DFT results

We ran r²SCAN, against HSE06's band edges on Ge substituting for Sc (Ge_Sc) in S3 Sc2 in Fddd, #70 and found that its defect's donor level, below the conduction-band bottom is 1.19 eV, its defect's acceptor level, above the valence-band top is 0.92 eV and its defect's deepest level, from the nearer band edge is 0.92 eV. When Ga1 Y1 in R-3m, #166 is calculated with r²SCAN+rVV10, the volume is 25 Å³/atom. In experiments on Ga1 Y1 (Cmcm), the volume is 23.79 Å³/atom (diffraction). We ran r²SCAN+rVV10 on a (010) slab of Mg1 O4 Os1 in Cmmm, #65 and found that its semilocal electron affinity is 5.74 eV and its semilocal ionisation energy is 6.18 eV. We ran r²SCAN+rVV10 on a (100) slab of S1 Te4 Zn5 in Imm2, #44 and found that its ionization energy is 5.6 eV.